Calculated properties

Task: estimate the HSE06 result for ordered CaSe₀.₈Te₀.₂ (I4/m).
Answer: lowest optical phonon at the zone centre (negative if imaginary) 77.56 cm⁻¹

Task: estimate the r²SCAN result for sinoite (disilicon dinitride oxide) (under biaxial strain of -1.5% in the (010) plane).
Answer: longest distance from Si to its first shell of neighbours 1.723 Å and strain normal to the (010) plane 0.638 %

Task: estimate the HSEsol result for Cr3Si-type Nb₃Sb.
Answer: calculated band gap 0.0 eV
In the lab, it shows a band gap of 0 eV (A15, a metal, no gap).

Q: What does GGA-PBEsol give for Ca2FeCo3Si2P2 (C2) (+2.4% biaxial strain in the (001) plane)?
A: The volume is 15 Å³/atom.

Task: estimate the PET-MAD-S 1.6 (machine-learned potential) result for InGaB₃As₅ (Cm).
Answer: bulk modulus 96 GPa

Task: estimate the rVV10 result for ScHBr₂ (P6₃/mmc) (at the lattice parameters of LuHBr₂) (remark: without LO-TO splitting).
Answer: highest zone-center phonon 901 cm-1

Task: estimate the r²SCAN result for Cs₂PdS₂ (Immm) (remark: without LO-TO splitting).
Answer: highest zone-center phonon 310 cm-1

Q: What does optB88-vdW give for L12-ordered Pt₃Ni ([110], [001] shear strain component = +2.25%)?
A: The calculated band gap is 0.0 eV.

Task: estimate the vdW-DF3-opt1 result for MgSc₂N (R3̄m).
Answer: density of states within about 0.2 eV of the Fermi level 0.698 states/eV per atom and mean Fermi velocity 2.560 10⁵ m/s

Q: What does r2SCAN+SOC give for HfZrMoN₃ (P6̄m2)?
A: The volume is 11 Å³/atom.

Task: estimate the PET-OMat-S (machine-learned potential) result for ordered Zn₀.₅Cd₀.₅SnSb₂ (I4̄).
Answer: formation energy 0.0 eV/atom

Task: estimate the GGA-PBEsol result for ordered In₀.₈₇₅Al₀.₁₂₅P (F4̄3m) (remark: without LO-TO splitting).
Answer: highest zone-center phonon 376 cm-1

Q: What does HSE06 give for ordered Ge₀.₁Si₀.₉ (R3m)?
A: The calculated band gap is 1.1 eV.

Q: What does r²SCAN give for La2AuO2 (I4/mmm) (on the lattice of Y2AuO2)?
A: The resistivity at 300 K is 15 μΩ cm.

Q: What does optB86b-vdW give for LiRh₂Al (Fm3̄m)?
A: The lowest optical phonon at the zone centre (negative if imaginary) is 169.4 cm⁻¹.

Task: estimate the PET-MAD-S 1.6 (machine-learned potential) result for Ti₂MoRu₉ (P3̄m1).
Answer: elastic constant C44 58.13 GPa, Poisson's ratio (Hill average) 0.363, longitudinal speed of sound in a polycrystal 5.518 km/s, transverse speed of sound in a polycrystal 2.561 km/s and elastic Debye temperature 356.0 K

Task: estimate the GGA-PBEsol result for BaPdAlSi₂ (I4mm).
Answer: lowest optical phonon at the zone centre (negative if imaginary) 86.95 cm⁻¹, resistivity from phonons at 300 K (in the basal plane) 32.17 μΩ cm, resistivity from phonons at 300 K (along c) 24.18 μΩ cm, electron-phonon coupling constant λ 0.531 and electrons' mean free path at 300 K 7.277 nm

Q: What does optB86b-vdW give for ordered LuScS₂Br₀.₅Cl₁.₅ (Fmm2) (remark: doubtful)?
A: The hole mass (harmonic mean over directions) is 0.643 m_e.

Task: estimate the r2SCAN+SOC result for HfTiTaN3 (I4mm).
Answer: volume 11 Å³/atom

Q: What does LDA give for B4N2PAs (P3m1) (+1.5% shear strain between [11-20] and [0001])?
A: The density of states within about 0.2 eV of the Fermi level is 0.063 states/eV per atom.

Task: estimate the GGA-PBEsol result for LaGd₂Pb₉ (P3̄m1).
Answer: magnetic moment 1.1 μB/atom

Q: What does GGA-PBEsol give for beta-germanium nitride ([11̄00], [112̄0] shear strain component = +2.4%) (remark: without LO-TO splitting)?
A: The highest zone-center phonon is 891 cm-1.
In the lab, unstrained Ge3N4 (Fd-3m) shows a highest zone-centre phonon of 856 cm⁻¹ (powder, Raman spectroscopy).

Q: What does HSE06 give for silicon carbide (Imm2)?
A: The calculated smallest direct gap is 2.475 eV.
In experiments on SiC (3C, F-43m), the smallest direct gap is 6.0 eV (298 K).

Task: estimate the r2SCAN+D3(BJ)-ATM result for ordered Cs₀.₅Rb₀.₅LiZnO₂ (C222).
Answer: calculated band gap 3.1 eV

Task: estimate the HSE06 result for tetragonal strontium hafnate (under biaxial strain of +0.75% in the (110) plane).
Answer: calculated band gap 5.6 eV
Measurements on unstrained SrHfO3 (cubic perovskite, Pm-3m) find a band gap of 6.1 eV.

Task: estimate the r²SCAN result for Li₃BiTe₄ (Cmmm).
Answer: formation energy -0.6 eV/atom

Task: estimate the vdW-DF2 result for SrSn2 (P-3m1).
Answer: density of states within about 0.2 eV of the Fermi level 0.093 states/eV per atom, shear modulus (Hill average) 16.19 GPa, Young's modulus (Hill average) 41.27 GPa, elastic constant C11 58.46 GPa, elastic constant C12 22.24 GPa and elastic constant C13 19.71 GPa

Q: What does MACE-MPA-0 (machine-learned potential) give for TiVMoCu (F4̄3m)?
A: The bulk modulus is 156 GPa.

Task: estimate the B3PW91 result for ordered In₀.₅Al₀.₅N (R3m) (under biaxial strain of +1.5% in the (101̄0) plane).
Answer: calculated band gap 2.1 eV
Experimentally, In0.5Al0.5N (alloy, wurtzite, P63mc) has an optical gap of 2.56 eV (film, sputtered on sapphire, degenerate n-type 10^20-10^21 cm-3, Burstein-Moss shifted).

Task: estimate the MS-B86bl result for Pb₄HgS₃Se₂ (R3m).
Answer: formation energy -0.3 eV/atom

Task: estimate the PET-MAD-S 1.6 (machine-learned potential) result for Mg₆S₅Se (C2/m).
Answer: bulk modulus 77 GPa

Task: estimate the PET-MAD-S 1.6+D3(BJ) (machine-learned potential) result for Hf₂SiS₆ (P3̄1m).
Answer: mean lattice thermal conductivity at 300 K 4.375 W/(m K), lattice thermal conductivity across the c axis at 300 K 5.864 W/(m K), lattice thermal conductivity along the c axis at 300 K 1.397 W/(m K) and mean lattice thermal conductivity at 300 K with a single isotope of each element 4.387 W/(m K)